Calculated properties

When cubic Cs2GeCl6 [Fm-3m, #225] is calculated with r2SCAN+rVV10, the ε_STH − ε_VBM is 2.12 eV and the E_ST (hole) is 0.66 eV.
We ran r2SCAN+rVV10 on Rb2Sn2Te3 [C2/c] and found that its modulus of rigidity is 7 GPa and its tensile modulus is 18 GPa.
In the lab, SnTe (Fm-3m) shows a band gap of 0.3 eV (0 K). In the lab, SnTe (rock salt, Fm-3m) shows a band gap of 0.18 eV. When orthorhombic SnTe [Pnma, #62] is calculated with HSE06 hybrid DFT, the calculated E_g (direct) is 0.72 eV and the calculated band gap in the presence of spin-orbit coupling is 0.22 eV.
When trigonal BaCd2O3 [P-3m1, #164] is calculated with r2SCAN meta-GGA, the magnetic moment is 0.00 μB per atom.